CsRbCuP in P21/m / r2SCAN / calculated least direct gap: 1.09 eV
FeK₂GeTe₄ in I4̄2m, #121 / r2SCAN / volume: 32.8 Å³ per atom
lead(II) carbonate in R3̄c, #167 / r2SCAN / density: 5.97 g/cm³ / energy above competing phases: 34 meV/atom / cohesive energy: 5.25 eV/atom [experiment: PbCO3 (Pnma): cohesive energy 2358.3 kJ/mol (298 K); PbCO3 (cerussite, Pnma): density 6.55 g/cm³]
Ag₅Cs₄O₁₀ in P2/m, #10 / r2SCAN / density: 5.17 g/cm³ / energy above competing phases: 58 meV/atom / cohesive energy: 3.00 eV/atom / states at Fermi level: 0.47 per eV per atom
Na6O2Se in Fm-3m / HSE06 / calculated least direct gap: 1.84 eV
Fe₃CaO₅ in Cmcm, #63 / r²SCAN+U / largest atomic moment: 3.87 μB / magnetisation: 0.00 T / lead of parallel spins over the best other order: -102 meV per magnetic atom [experiment: ordered moment 4.124 μB (for Fe, 5 K, neutron powder diffraction)]
FeLa₂O₅ in Cmc2₁, #36 / r²SCAN+U (remark: the magnetic order is undecided) / largest atomic moment: 3.42 μB / magnetisation: 0.46 T / size of the spin polarisation at Fermi level: 100 % / lead of parallel spins over the best other order: 1 meV per magnetic atom
MoVFeO₇ in P6₃, #173 / r²SCAN+U / bulk modulus: 23 GPa / shear modulus: 22 GPa / Young's modulus: 50 GPa
ThCr2Si2-type Co₂TlS₂ / PBE / largest atomic moment: 0.79 μB / magnetisation: 0.23 T / size of the spin polarisation at Fermi level: 36 % / lead of parallel spins over the best other order: 4 meV per magnetic atom [experiment: ordered moment 0.82 μB (for Co, saturated moment per Co), net moment 0.328 μB/atom (from the saturation magnetisation)]
LiBH₂S in Cmme, #67 / r2SCAN / formation energy: -0.45 eV per atom
MgZn2Be2Se5 in C2 / DD-r²SCANH with spin-orbit coupling / excess of the least direct gap over the band gap by DD-r2SCANH: 0.00 eV
plumbous oxide in R3, #146 / optB86b-vdW / density: 9.28 g/cm³ / energy above competing phases: 26 meV/atom [experiment: PbO (phase not stated): density 9.53 g/cm³]